DFT results

DFT (PBEsol) gives Ba2BiTaO6 in C2/m (-1% uniaxial strain parallel to [100]) an elastic strain energy of 0.885 meV/atom and a uniaxial stress (tension positive) of -1.687 GPa.
PET-OMat-S+D3(BJ) (machine-learned potential) predicts that CsAuTeSe2 in C2/c has a shear modulus (VRH average) of 10.02 GPa, a Young's modulus (Voigt–Reuss–Hill average) of 25.30 GPa, a Poisson's ratio from the Hill-averaged bulk and shear moduli of 0.262, a polycrystalline longitudinal sound velocity of 2.223 km s⁻¹, a polycrystalline shear wave velocity of 1.262 km s⁻¹ and a θ_D from elastic constants of 130.9 K.
PET-OMat-S (machine-learned potential) gives Hf6AlGaN in P3m1 a C44 of 59.39 GPa, a Poisson's ratio from the Hill-averaged bulk and shear moduli of 0.285, a polycrystalline longitudinal sound velocity of 4.227 km s⁻¹, a polycrystalline shear wave velocity of 2.319 km s⁻¹ and a θ_D from elastic constants of 291.7 K.
rigid-ion Morse (force field) predicts that layered perovskite Sr2TiO4 (shear strain of +4.5% between the [110] and [001] directions) has an elastic strain energy of 4.279 meV/atom and a tangential stress of 2.221 GPa.
DFT (PBEsol) gives Mg2MoO5 in Cmcm a median optical excitation energy of 5.009 eV.
r2SCAN+D3(BJ) gives Te2O2SeS in Pm ((001)-plane biaxial strain: -1%) a m_e* of 0.41 mₑ.
DFT (PBEsol) predicts that CaGdIrPt in Amm2 has a D_calc of 11.25 g/cm^3, a mean distance to the closest neighbouring atom of 2.802 Å, an a of 4.157 Å, a lattice constant b of 3.884 Å, a unit-cell parameter c of 10.69 Å and a Gd-site bond length averaged over the 7 nearest neighbours of 2.972 Å.
hybrid DFT (HSE06) gives BaGa4O7 in Pmn21 ((001)-plane biaxial strain: +0.5%) a maximum first-shell bond length around oxygen of 1.894 Å.
DFT (r2SCAN) predicts that CaHgAl4Ge2 in R-3m has a D_calc of 4.893 g/cm^3, a mean distance to the closest neighbouring atom of 2.641 Å, an a of 4.257 Å, a unit-cell parameter c of 32.03 Å and a Hg-site bond length averaged over the 8 nearest neighbours of 2.650 Å.
HSE06+D3(BJ) predicts that MgAl2Se4 in R-3m has a theoretical E_g (direct) of 2.136 eV.
PET-OMAD-S (machine-learned potential) predicts that WPtNi2Al4 in R3m (+2.25% uniaxial strain along [11-20]) has a cell volume per atom of 13.3 Å^3/atom.
DFT (PBEsol) gives AlPt in P4/mmm (remark: without LO-TO splitting) a highest Γ-point phonon frequency of 229 cm^-1.
DFT (PBEsol) gives Sc4CoCu3 in P4/mmm ((001)-plane biaxial strain: -1.2%) a (001) out-of-plane strain of 1.479 %.
DFT (r2SCAN) gives Fe4CoPt3 in P4/mmm a theoretical E_g of 0.00 eV.
r2SCAN+rVV10 predicts that ordered PbSe0.5Te0.5 in Pmn21 has a D_calc of 8.070 g/cm^3, a mean distance to the closest neighbouring atom of 3.070 Å, an a of 4.478 Å, a lattice constant b of 12.63 Å, a unit-cell parameter c of 4.520 Å and a Pb-site bond length averaged over the 3 nearest neighbours of 3.082 Å.
MS-B86bl gives Co3AgAl4 in Im-3m (remark: doubtful) a cell volume per atom of 12.8 Å^3/atom.
WC gives Ga4N2AsSb in P-4m2 a DOS near E_F (about ±0.2 eV) of 0.236 states/eV per atom.
DFT (r2SCAN) predicts that La2PdCuO6 in R-3 has an a of 5.651 Å, a unit-cell parameter c of 13.23 Å, a D_calc of 7.405 g/cm^3 and a mean distance to the closest neighbouring atom of 2.083 Å.
SOGGA gives HgIn4As4Se in R3m a cell volume per atom of 28.1 Å^3/atom.
DFT (r2SCAN) predicts that Bi4Ta2O11 in P-1 has an enthalpy of formation of -2.13 eV per atom.
DFT (r2SCAN) gives Co3Pt4Cu5 in P3m1 (+1.5% uniaxial strain parallel to [11-20]) a magnetic moment of 0.51 μB/atom.
DFT (r2SCAN) predicts that Ru6Ag6CuNi3 in Fmm2 (shear strain of +6.75% between the [001] and [100] directions) has a mean distance to the closest neighbouring atom of 2.571 Å, a minimum first-shell coordination distance d_min of Cu of 2.595 Å and a maximum first-shell bond length around copper of 2.955 Å.
MACE-MPA-0 (machine-learned potential) predicts that Ni4Ru3Al in Pmmm has a bulk modulus K of 205 GPa.
DFT (r2SCAN) predicts that a sheet of MgCl2 (in-plane ε_xx = ε_yy = +0.5%) (remark: without LO-TO splitting) has a highest Γ-point phonon frequency of 397 cm^-1.
DFT (r2SCAN) predicts that Pb5CdSe3Te3 in P3m1 ((11-20)-plane biaxial strain: -4.5%) has a m_e* of 0.19 mₑ.
TPSSh gives beta-O (pressure: 1.5 GPa) a magnetic moment of 1.00 μB/atom.
r2SCAN+D4 predicts that BSe in R-3m has a cell volume per atom of 16.3 Å^3/atom.
Experiment gives unstrained Ba3V2O8 (R-3m) a volume of 15.79 Å³/atom (diffraction). PET-MAD-S 1.6 (machine-learned potential) predicts that palmierite-type Ba3V2O8 (-1% uniaxial strain parallel to [1-100]) has a cell volume per atom of 15.8 Å^3/atom.
HISS gives AuSi4Sb2 in C2/m (-2% biaxial strain in the (001) plane) a DOS near E_F (about ±0.2 eV) of 0.201 states/eV per atom, an elastic strain energy of 9.510 meV/atom and a mean in-plane normal stress in the tension-positive convention of -3.737 GPa.
PET-OMat-S (machine-learned potential) gives Mn2CuPb in F-43m an enthalpy of formation of 0.50 eV per atom.
PET-OMAD-S (machine-learned potential) gives BaZnInGa2 in Imm2 (remark: without LO-TO splitting) a highest Γ-point phonon frequency of 185 cm^-1.
When FeTe (P4/nmm) is measured, the ordered moment is 2 μB (for Fe, approximate, slightly off-stoichiometric). DFT (r2SCAN) gives FeTe in Cmcm a DOS near E_F (about ±0.4 eV) of 0.721 states/eV per atom and a max. atomic spin moment m_s of 2.185 Bohr magnetons.